First-principles data

When tetragonal Mg₄Ir₃Cu (space group I4/mmm) is calculated with r2SCAN, the mean Bader effective charge QB of Mg is 1.61 e, the mean Bader effective charge QB of Ir is -1.91 e and the mean Bader effective charge QB of Cu is -0.68 e. When hexagonal Zr₅Sn₄ (space group P6₃/mcm) is calculated with r2SCAN, the bulk modulus K is 111 GPa. We ran r2SCAN+U on Sr2CoNpO6 (space group P21/c) and found that its distance between the nearest neptunium and oxygen atoms is 2.06 Å, its distance between the nearest cobalt and oxygen atoms is 2.09 Å and its distance between the nearest strontium and oxygen atoms is 2.53 Å. When orthorhombic RbKPdAs (space group Ama2) is calculated with r2SCAN+rVV10, the net spin moment is 0.13 μ_B/atom. We ran r2SCAN on cubic MoMn₄Ru (space group F4̄3m) and found that its mean Bader effective charge QB of Mo is 0.33 e, its mean Bader effective charge QB of Mn is 0.08 e and its mean Bader effective charge QB of Ru is -0.66 e. We ran r2SCAN on tetragonal CaY₄Ag₅ (space group P4/mmm) and found that its modulus of rigidity is 27.0 GPa, its Young's modulus is 71.0 GPa, its Poisson's ratio ν is 0.31, its volumetric mass density is 6.44 g/cm³, its bulk modulus under hydrostatic loading is 63.0 GPa and its universal anisotropy factor AU is 0.07. When trigonal KPuVCl₆ (space group P3̄1c) is calculated with r2SCAN+U+rVV10 shifted to the HSE06 gap, the direct absorption onset at α = 1 μm⁻¹ is 2.78 eV, the calculated onset–gap separation (E_onset − E_gap) is 0.02 eV, the direct absorption onset at α = 10 μm⁻¹ is 5.40 eV, the direct absorption coefficient at 589 nm is 0.00 per μm and the ideal solar cell efficiency η (thickness L = 0.5 μm, direct absorption) is 5.8 %. We ran r2SCAN on monoclinic Y₆Zn₂S (space group P2₁/c) and found that its maximum ρλ over the transport axes is 114 ×10⁻¹⁶ Ω m² and its transport spin polarisation is 89 %. When cubic SiO₂ (space group I4̄3m) is calculated with r2SCAN shifted to the HSE06 gap, the direct absorption onset at α = 10 μm⁻¹ is 9.56 eV, the direct absorption coefficient at 589 nm is 0.00 per μm and the ideal solar cell efficiency η (thickness L = 0.5 μm, direct absorption) is 0.0 %. When monoclinic OsO₃F₂ (space group P2₁/c) is calculated with r2SCAN + SOC, the hole-band spin splitting is 0.00 meV, the VB spin-splitting coefficient α is 0.00 eV Å, the magnitude of the conduction-band spin splitting is 0.00 meV and the coefficient α of the linear-in-k spin splitting in the conduction band is 0.00 eV Å. When BaU2O7 (space group I41/amd) is calculated with r2SCAN, the modulus of rigidity is 41.4 GPa, the Young's modulus is 106 GPa, the Poisson's ratio ν is 0.28, the volumetric mass density is 7.84 g/cm³, the bulk modulus under hydrostatic loading is 72.3 GPa and the universal anisotropy factor AU is 0.68. We ran r2SCAN+rVV10 on triclinic Ac₆CrGe₂S₁₄ (space group P1) and found that its mean atoms-in-molecules (AIM) basin volume for Cr is 12.3 Å^3, its mean atoms-in-molecules (AIM) basin volume for Ac is 24.0 Å^3, its mean atoms-in-molecules (AIM) basin volume for Ge is 12.2 Å^3 and its mean atoms-in-molecules (AIM) basin volume for S is 28.7 Å^3. When monoclinic Ca₂Mg₃Pt₂Sn (space group Cm) is calculated with r2SCAN, the lightness in the CIE L*a*b* color space is 77, the CIELAB a* is 5, the CIELAB b* (+ yellow, − blue) is 3 and the CIE 1976 a,b chroma is 6. We ran r2SCAN on La4NiPd3 (space group Pmm2) and found that its V/N is 24.9 Å3/atom. We ran r2SCAN+rVV10 on Ba3ScUS6 (space group R-3c) and found that its absolute value of the nuclear quadrupole coupling constant of scandium is 9.13 MHz, its position of the highest-frequency peak in the scandium NQR spectrum is 1.95 MHz, its principal component of the electric field gradient at the sulfur site is -0.83 ×10²¹ V/m², its EFG asymmetry parameter η at the S site is 0.36, its absolute value of the nuclear quadrupole coupling constant of sulfur is 1.39 MHz and its position of the highest-frequency peak in the sulfur NQR spectrum is 0.711 MHz. We ran r2SCAN on tetragonal Mo₂IrB₂ (space group P4/mbm) and found that its absolute value of the nuclear quadrupole coupling constant of boron is 0.187 MHz and its position of the highest-frequency peak in the boron NQR spectrum is 0.104 MHz. We ran r2SCAN+rVV10 on orthorhombic Ba₂Cd₃Bi₄ (space group Cmce) and found that its mean atoms-in-molecules (AIM) basin volume for Ba is 28.8 Å^3, its mean atoms-in-molecules (AIM) basin volume for Cd is 24.1 Å^3 and its mean atoms-in-molecules (AIM) basin volume for Bi is 38.4 Å^3. We ran r2SCAN on tetragonal LaMnNiGe₂ (space group I4̄m2) and found that its lightness in the CIE L*a*b* color space is 75, its CIELAB a* is -1, its CIELAB b* (+ yellow, − blue) is 1 and its CIE 1976 a,b chroma is 1. When orthorhombic Sc₃Cu₄Ge₄ (space group Immm) is calculated with r2SCAN, the bare Drude plasma energy is 3.13 eV, the smallest principal Drude plasma energy ħω_p is 2.37 eV, the lowest-energy plasmon is 16.28 eV, the solar energy absorption of an opaque layer is 49 %, the VLT (10 nm film) is 21 % and the width of the hyperbolic region is 0.00 eV. As measured, C6H15ClN4O2 (P1) has a volume of 8.69 Å³/atom (293 K, diffraction). When triclinic C₆H₁₅ClN₄O₂ (space group P1) is calculated with r2SCAN+rVV10, the V/N is 8.3 Å3/atom. We ran r2SCAN on tetragonal Mg₂ZrIn₄Sn (space group I4/mmm) and found that its modulus of rigidity is 24.3 GPa, its Young's modulus is 64.6 GPa, its Poisson's ratio ν is 0.33, its volumetric mass density is 6.46 g/cm³, its bulk modulus under hydrostatic loading is 62.5 GPa and its universal anisotropy factor AU is 0.36. When aragonite-type AmBO₃ is calculated with r2SCAN, the V/N is 11.6 Å3/atom. When rhombohedral LiLa₂FeO₆ (space group R3̄) is calculated with HSE06, the calculated smallest direct gap is 2.84 eV. We ran r2SCAN on rhombohedral Pd₃PtGa₄ (space group R3) and found that its formation energy from the elements is -0.67 eV/atom. We ran r2SCAN on Y16Mg3Ir4Al (space group R3m) and found that its per-atom electron population of the occupied Y(4d) states is 2.1, its EF-referenced center of mass of the occupied Y 4d partial DOS is -1.54 eV, its per-atom electron population of the occupied Ir(5d) states is 8.1, its EF-referenced center of mass of the occupied Ir 5d partial DOS is -2.77 eV, its per-atom electron population of the occupied Al(3p) states is 2.9 and its EF-referenced center of mass of the occupied Al 3p partial DOS is -1.73 eV. When orthorhombic Sr₃Pd₂As₃ (space group Cmcm) is calculated with r2SCAN+rVV10, the formation energy from the elements is -1.11 eV/atom. We ran r2SCAN+rVV10 on tetragonal BiSn₅Te₄ (space group I4/mmm) and found that its reflectance (λ = 450 nm) is 76 %, its reflectance (λ = 550 nm) is 74 %, its reflectance (λ = 633 nm) is 78 % and its reflectance (λ = 650 nm) is 78 %. We ran r2SCAN+U on monoclinic SrLaFe₂O₆ (space group P2₁/m) and found that its per-atom electron population of the occupied La(5d) states is 1.1, its EF-referenced center of mass of the occupied La 5d partial DOS is -3.52 eV, its per-atom electron population of the occupied La(4f) states is 0.2, its EF-referenced center of mass of the occupied La 4f partial DOS is -2.63 eV, its per-atom electron population of the occupied Fe(3d) states is 5.6 and its EF-referenced center of mass of the occupied Fe 3d partial DOS is -6.41 eV. When trigonal CaSn(PO₄)₂ (space group P3̄) is calculated with r2SCAN, the conduction-band effective mass is 0.63 m_e. When cubic VMnFeGe (space group F4̄3m) is calculated with r2SCAN, the bulk modulus K is 258 GPa. When tetragonal MgPd₉Al₂ (space group P4/mmm) is calculated with r2SCAN, the distance between the nearest palladium and aluminum atoms is 2.70 Å, the Pd–Pd nearest-neighbor distance is 2.72 Å and the distance between the nearest magnesium and palladium atoms is 2.76 Å. When tetragonal MnPa₂MoO₈ (space group I4̄m2) is calculated with r2SCAN+U, the V/N is 11.8 Å3/atom.